Compound, Space group, Theory, Cell volume per atom [Å^3/atom], measured
BaO8PbSrV2, "R3m, rhombohedral", r2SCAN meta-GGA, 15.1, -
Ca2EuSn4, "Immm, orthorhombic", MACE-MPA-0 (machine-learned potential), 30.8, -
ordered V2Al0.5Ga2.5, "P1, triclinic", PET-MAD-S 1.6 (machine-learned potential), 14.3, -
Al3CuNiPt3, "I4mm, tetragonal", r2SCAN meta-GGA, 14.0, -
S3Sc4SeTe, "P-1, triclinic", MACE-MPA-0 (machine-learned potential), 21.6, -
stannite Cu2HgS4Sn, -, GGA-PBEsol, 21.0, -
Cu2MgS3SiTe, "Pmn21, orthorhombic", GGA-PBEsol, 20.2, -
ordered Hf2TiSi1.5Ge0.5, "Amm2, orthorhombic", GGA-PBEsol, 17.0, -
Sb4Sc5Se, "I4/m, tetragonal", HISS, 24.2, -
CdO, "I4/m, tetragonal", PBEsol+D3(BJ), 19.0, CdO (Fm-3m): volume = 12.94 Å³/atom (diffraction)
ordered SrNi2Mg0.5Zn2.5, "Cmmm, orthorhombic", BLYP, 18.5, -
double perovskite Ca2CrO6Sb, -, MACE-MPA-0 (machine-learned potential), 12.0, -